Calculated properties

Within DFT (r2SCAN), the (0001) facet of Ti2Mn3Si in P6_3/mmc, hexagonal is found to have a surface energy of 2.57 J m⁻². Ga11Si36C36SbN12 in Cm, monoclinic was studied in DFT (r2SCAN), where its density ρ equals 4.07 g cm⁻³, its E_compound − E_competing phases equals 110 meV/atom and its cohesion energy equals 5.90 eV atom⁻¹. Within RPBE, the (101) facet of Ca5Ga2As6 in Pbam, orthorhombic is found to have a RPBE molecular adsorption energy of CO2 of -1.38 eV. Within DFT (r2SCAN), MnGe2 in I4/mcm, tetragonal is found to have an average energy of a set of vacancies of 0.94 eV. The (101) facet of L10 TiGa was studied in DFT (r2SCAN), where its WF equals 4.36 eV. Within DFT (r2SCAN), Ta3GaN in Cmcm is found to have an incompressibility of 246 GPa. Within G0W0 from r²SCAN, AgZnGaTe3 in Cm, monoclinic (start: r²SCAN) is found to have a smallest direct quasiparticle gap from G0W0 on top of r2SCAN of 1.11 eV and a ΔE_g (direct minus fundamental, G0W0 from r²SCAN) of 0.00 eV. ilmenite-type sodium metaniobate in R-3, rhombohedral was studied in hybrid DFT (HSE06), where its computed smallest direct gap equals 5.77 eV, its density ρ equals 4.22 g cm⁻³ and its E_compound − E_competing phases equals -61 meV/atom. Experimentally, NaNbO3 (Pbcm) has a smallest direct gap of 4.45 eV (295 K, spectroscopic ellipsometry). Experimentally, NaNbO3 (lueshite, Pbcm) has a density of 4.575 g/cm³ (X-ray density). Within r²SCAN+U, YSc7Cr8Te8O48 in P-1, triclinic is found to have an E_form of -2.34 eV atom⁻¹. Within r²SCAN+rVV10, CdAlBO4 in I-4 is found to have a V/N of 11.2 A^3/atom. The (100) surface of GeSi15F64 in P-43m was studied in DFT (r2SCAN), where its surface energy equals 0.06 J m⁻². Ca3Nb4O12F2 in R-3m was studied in DFT (r2SCAN), where its E_form equals -3.25 eV atom⁻¹.